First-principles data

SrAu4Zn2 (I4/mmm)
functional: r2SCAN+rVV10
volume: 18.7 Å³/atom

PbTaSe2 (P-6m2)
functional: r²SCAN
volume: 24.5 Å³/atom
expt.: volume 23.96 Å³/atom (diffraction)

Au4GaSn3Sb (R3m)
functional: GGA-PBEsol
volume: 22.1 Å³/atom

cubic Laves phase TaBe2
functional: GGA-PBEsol
volume: 11.3 Å³/atom

KCa3NbN4 (I41/a)
functional: r2SCANh
volume: 18.2 Å³/atom

Bi2MgTe3I2 (P-3m1)
functional: r2SCAN+rVV10
volume: 35.5 Å³/atom

B2 NiSi (Pm-3m)
functional: r²SCAN
volume: 11.0 Å³/atom
expt.: NiSi (Pnma): volume 12.09 Å³/atom (diffraction)

KBa2In3Br8 (P1)
functional: r2SCAN+rVV10
volume: 33.5 Å³/atom

phosphorus(III) oxide (P2_1/m)
functional: r2SCAN+rVV10
volume: 14.9 Å³/atom
expt.: volume 16.60 Å³/atom (diffraction)

La2ZnSi3O10 (P-1)
functional: r²SCAN
volume: 11.7 Å³/atom

Cs2NaGaAs2 (Ibam)
functional: vdW-DF3-opt2
volume: 30.9 Å³/atom

RbHgF3 (R-3c)
functional: r²SCAN
volume: 21.7 Å³/atom
expt.: RbHgF3 (Pm-3m): volume 17.86 Å³/atom (diffraction)

HfTiCl4 (Pmmn)
functional: r2SCAN+rVV10
volume: 20.0 Å³/atom

Be2AlAsSe2 (Pmn2_1)
functional: r²SCAN
volume: 19.1 Å³/atom

BiCuTe2 (P3m1)
functional: r²SCAN
volume: 29.6 Å³/atom

KMg4As3 (R-3m)
functional: GGA-PBE
volume: 25.7 Å³/atom

Th3P2N2 (R-3m)
functional: r²SCAN
volume: 21.6 Å³/atom

Na4MgCr3O12 (I-4)
functional: r²SCAN
volume: 12.8 Å³/atom

Sc2Se3 (R-3)
functional: r²SCAN
volume: 24.5 Å³/atom

MgTi4C2Se (P-6m2)
functional: r²SCAN
volume: 14.6 Å³/atom

LiMgCdIn (I4/mmm)
functional: r²SCAN
volume: 20.6 Å³/atom

Pb2InSe2Br (Imm2)
functional: r²SCAN
volume: 31.4 Å³/atom

RbPb(CO3)F (P-6m2)
functional: r²SCAN
volume: 17.2 Å³/atom

MgBeCl4 (P-42c)
functional: r2SCAN+rVV10
volume: 23.4 Å³/atom

In(H2PO2)3 (R-3)
functional: r²SCAN
volume: 11.4 Å³/atom

Hf2N2S (P-3m1)
functional: HSE
volume: 14.2 Å³/atom

KAsSe2 (Ama2)
functional: r²SCAN
volume: 34.9 Å³/atom
expt.: KAsSe2 (P1): volume 30.79 Å³/atom (diffraction)

BaAu2S2 (I4_1/amd)
functional: r2SCAN+rVV10
volume: 26.3 Å³/atom
expt.: volume 26.10 Å³/atom (293 K, diffraction)

LaTeCl (P4/nmm)
functional: HSE06+D3
volume: 27.1 Å³/atom

Li2PdAg2 (R-3m)
functional: r²SCAN
volume: 15.4 Å³/atom

CsCl-type VRu
functional: GGA-PBE
volume: 13.6 Å³/atom
expt.: volume 13.37 Å³/atom (diffraction)

CaPbTi2O6 (R3)
functional: r²SCAN
volume: 11.9 Å³/atom